First-principles data

[DFT-PBEsol] Ca3Ag3PAs2 (#174) (remark: without LO-TO splitting): maximum zone-center phonon frequency (no LO-TO splitting) = 255 cm⁻¹
[PET-OMAD-S (machine-learned potential)] Ag2PbPBr (#65) (remark: without LO-TO splitting): maximum zone-center phonon frequency (no LO-TO splitting) = 309 cm⁻¹
[r2SCAN+SOC] TaZn2 (Fd-3m) (remark: without LO-TO splitting): maximum zone-center phonon frequency (no LO-TO splitting) = 338 cm⁻¹
[PET-OMAD-S (machine-learned potential)] Ti3V2N5 (R-3m) (remark: without LO-TO splitting): maximum zone-center phonon frequency (no LO-TO splitting) = 619 cm⁻¹
[DFT-PBE] beta-Si3N4 (P63/m), -1.5% biaxial strain in the (0001) plane (remark: without LO-TO splitting): maximum zone-center phonon frequency (no LO-TO splitting) = 1052 cm⁻¹ [experimental value: unstrained Si3N4 (P63/m): highest zone-centre phonon 1047 cm⁻¹ (Raman)]
[PET-OMat-S (machine-learned potential)] tetrataenite (FeNi) (remark: without LO-TO splitting): maximum zone-center phonon frequency (no LO-TO splitting) = 284 cm⁻¹
[EAM (force field)] Fe5Co6Pt2Cu (#99) (remark: without LO-TO splitting): maximum zone-center phonon frequency (no LO-TO splitting) = 294 cm⁻¹
[DFT-PBEsol] ZrOS (I-4m2) (remark: without LO-TO splitting): maximum zone-center phonon frequency (no LO-TO splitting) = 501 cm⁻¹
[PET-OMat-S+D3(BJ) (machine-learned potential)] Al4Se3S (P3m1) (remark: without LO-TO splitting): maximum zone-center phonon frequency (no LO-TO splitting) = 461 cm⁻¹
[MACE-MPA-0+D3(BJ) (machine-learned potential)] SiCl3 (C2/m) (remark: without LO-TO splitting): maximum zone-center phonon frequency (no LO-TO splitting) = 602 cm⁻¹
[MACE-MPA-0 (machine-learned potential)] Ni3Al4 (#8) (remark: without LO-TO splitting): maximum zone-center phonon frequency (no LO-TO splitting) = 347 cm⁻¹
[MACE-MPA-0 (machine-learned potential)] HfSiN2O (#8) (remark: without LO-TO splitting): maximum zone-center phonon frequency (no LO-TO splitting) = 876 cm⁻¹
[PET-OMat-S (machine-learned potential)] BaTaInSi2 (#65) (remark: without LO-TO splitting): maximum zone-center phonon frequency (no LO-TO splitting) = 381 cm⁻¹
[PET-OMAD-S (machine-learned potential)] In2Ga2SeTe3 (#42) (remark: without LO-TO splitting): maximum zone-center phonon frequency (no LO-TO splitting) = 234 cm⁻¹
[GFN1-xTB (tight binding)] In5AlN6 (#25) (remark: without LO-TO splitting): maximum zone-center phonon frequency (no LO-TO splitting) = 479 cm⁻¹
[DFT-PBE] MgZnO2 (#123), -0.75% equibiaxial strain in (100) (remark: without LO-TO splitting): maximum zone-center phonon frequency (no LO-TO splitting) = 497 cm⁻¹
[DFT-PBEsol] SiGe (#166), +2% strain applied along the [11-20] axis (remark: without LO-TO splitting): maximum zone-center phonon frequency (no LO-TO splitting) = 476 cm⁻¹ [experimental value: Si0.5Ge0.5 (diamond-type random alloy, Fd-3m): highest zone-centre phonon 490 cm⁻¹ (film, 300 K, Raman scattering)]
[PET-OMat-S (machine-learned potential)] WPtTe4 (P-3m1) (remark: doubtful: it relaxed to a cell whose proportions differ from the given one's by over 8%; without LO-TO splitting): maximum zone-center phonon frequency (no LO-TO splitting) = 198 cm⁻¹
[DFT-r2SCAN] akimotoite (MgSiO3) (R-3) (remark: without LO-TO splitting): maximum zone-center phonon frequency (no LO-TO splitting) = 797 cm⁻¹ [experimental value: highest zone-centre phonon 802 cm⁻¹ (powder, 293 K, Raman spectroscopy)]
[revPBE+SOC] MoSe2, isolated sheet, cell parameters taken from MoS2 (remark: without LO-TO splitting): maximum zone-center phonon frequency (no LO-TO splitting) = 348 cm⁻¹
[DFT-PBE] Ba3CaBr8 (#221) (remark: without LO-TO splitting): maximum zone-center phonon frequency (no LO-TO splitting) = 127 cm⁻¹
[PET-OMAD-S (machine-learned potential)] GaSe, sheet (remark: without LO-TO splitting): maximum zone-center phonon frequency (no LO-TO splitting) = 298 cm⁻¹
[PET-OMAD-S (machine-learned potential)] MgGeN2 (P3m1), +3% biaxial strain in the (0001) plane (remark: without LO-TO splitting): maximum zone-center phonon frequency (no LO-TO splitting) = 782 cm⁻¹
[SevenNet-l3i5 (machine-learned potential)] BaReO3 (#194) (remark: doubtful: it relaxed to a cell whose proportions differ from the given one's by over 8%; without LO-TO splitting): maximum zone-center phonon frequency (no LO-TO splitting) = 678 cm⁻¹